Simulation summary

tetragonal Hf2W3N5 (space group No. 139) was studied in DFT-PBEsol, where its calculated density equals 15.33 g/cc, its mean NN distance equals 2.141 angstrom, its cell parameter a equals 3.093 angstrom, its c equals 22.16 angstrom and its mean W-site bond distance (CN = 6) equals 2.215 angstrom.
Within DFT-PBE, cubic EuSrHfZrO6 (space group No. 216) (at a pressure of 6 GPa) is found to have a maximum local spin moment of 6.656 μB.
Within DFT-PBEsol, cubic Ca2OsH6 (space group No. 225) ((110) plane strained biaxially by -1%) (remark: without LO-TO splitting) is found to have a highest Γ-point phonon frequency of 1936 cm^-1.
Within DFT-HSE06, a sheet of Sn2SSe (on the lattice of Ge2SSe) is found to have an ionization potential of 4.51 eV.
trigonal Tl2MnCoBr6 (space group No. 164) ((0001) plane strained biaxially by +1.5%) was studied in DFT-PBE, where its DOS near EF (about ±0.2 eV) equals 0.694 states/eV per atom, its maximum local spin moment equals 4.246 μB, its ΔE vs. the undeformed cell equals 0.923 meV/atom and its average in-plane stress (σxx + σyy)/2 (tensile > 0) equals 0.357 GPa.
trigonal Hg2STe (space group No. 156) was studied in DFT-r2SCAN, where its bulk modulus B0 equals 45 GPa.
Within DFT-PBEsol, monoclinic Al12As9SbP2 (space group No. 6) ((010) biaxial strain, ε∥ = +2.4%, ε⊥ = 0) (remark: doubtful: it includes the strain energy of another functional's geometry) is found to have a ΔE vs. the undeformed cell of 24.65 meV/atom.
Within r2SCAN+D3(BJ)-ATM, ZrSnHf2Si4O16 (space group Immm) (-3.6% biaxial strain in the (001) plane) is found to have a harmonic mean of the directional hole effective masses of 1.575 m_0, a ΔE vs. the undeformed cell of 42.83 meV/atom and an average in-plane stress (σxx + σyy)/2 (tensile > 0) of -19.55 GPa.
Within SevenNet-0+D3(BJ) (machine-learned potential), tetragonal Na3Cl2F (space group No. 139) is found to have a ΔEf of -2.19 eV/atom.
Within MACE-MPA-0 (machine-learned potential), HfSnO4 (space group P21/c) is found to have a volume of 12.7 Å3/atom.
Within DFT (LDA), monoclinic Ba4ICl7 (space group No. 6) is found to have a cell parameter a of 7.873 angstrom, a b-axis lattice constant of 4.630 angstrom, a c of 9.286 angstrom, a calculated density of 4.535 g/cc, a mean NN distance of 3.070 angstrom and a lattice angle β of the conventional cell of 90.25 degrees.
Within revPBE, Zr4IrCu3 (space group P4/mmm) is found to have a ΔEf of -0.32 eV/atom.
Measurements on BN (hexagonal, AA' stacking, P63/mmc) find a highest zone-centre phonon of 1366 cm⁻¹ (Raman spectroscopy). Within DFT (LDA), w-BN (space group P63mc) (remark: without LO-TO splitting) is found to have a highest Γ-point phonon frequency of 1135 cm^-1.
C15 ZrV2 (space group Fd-3m) (+2.4% biaxial strain in the (001) plane) was studied in AM05, where its DOS near EF (about ±0.2 eV) equals 2.010 states/eV per atom, its ΔE vs. the undeformed cell equals 5.982 meV/atom and its average in-plane stress (σxx + σyy)/2 (tensile > 0) equals 2.227 GPa.
tetragonal Fe2CoZn (space group No. 123) was studied in revPBE, where its calculated energy band gap equals 0.00 eV.
monoclinic ZnCdSi2O6 (space group No. 8) ((010) biaxial strain, ε∥ = +1.5%, ε⊥ = 0) was studied in PBE+D3, where its me* equals 0.29 m_0.